Calculated properties

Cd4ZnTe5 (space group I-4), antimony substituting for tellurium (next to 3 Cd and 1 Zn), substitution level 1/15 by DFT-HSE06 → computed largest gap near EF 1.395 eV, computed E_gap (HOMO-LUMO) 0.000 eV [measured: undoped Cd4ZnTe5 (alloy, F-43m): band gap = 1.57 eV (300 K, optical transmission cut-on)]
Sc3AgIn2 (space group P4/mmm), neutral N interstitial, 24-atom cell by DFT-r2SCAN → maximum atomic displacement in the host lattice 0.338 Å
Hf2FeIr (space group Fm-3m), zirconium substituting for hafnium, substitution level 1/16 by BEEF-vdW → DOS near EF (about ±0.4 eV) 0.530 states/eV per atom, near-EF spin polarization 42.94 %, total spin moment ms of the cell 7.788 μ_B, max. atomic spin moment ms 1.394 μ_B
Ni2TeSe3, neutral nickel-site vacancy (next to 4 Se and 2 Te) in a sheet, 36-atom simulation cell by HSE03 → electron work function 4.9 eV
HfTaC2 (space group R-3m), zirconium substituting for tantalum, substitution level 1/7 by DFT (LDA) → DOS near EF (about ±0.4 eV) 0.263 states/eV per atom
AuAgSn2 (space group P21/m), (010) surface, 6.5 Å film by sX-LDA (remark: doubtful) → DOS near EF (about ±0.2 eV) 0.322 states/eV per atom
AgInBi(100) surface (space group Immm), film thickness 6.2 Å by DFT-HSE06 → computed bandgap 0.0 eV
Zn7S4Te3 (space group R3m), neutral sulfur-site vacancy (site 2 of 4), 42-atom simulation cell by DFT (LDA) → computed E_gap (HOMO-LUMO) 0.085 eV
Al5PAsSb3 (space group R3m), neutral arsenic-site vacancy, 40-atom simulation cell by DFT-r2SCAN → average outward movement of the atoms coordinating the defect site -0.347 Å, maximum atomic displacement in the host lattice 1.007 Å
Ag2Cu7(110) surface (space group Immm), film thickness 6.3 Å by DFT (LDA) → computed bandgap 0.0 eV
PdAl (space group P2_13) by WC → DOS near EF (about ±0.4 eV) 0.274 states/eV per atom
BaAuNiSn2(100) surface (space group P4/nmm), film thickness 7.0 Å by HISS+SOC (remark: doubtful: it includes the strain energy of another functional's geometry) → surface formation energy 0.8 J m-2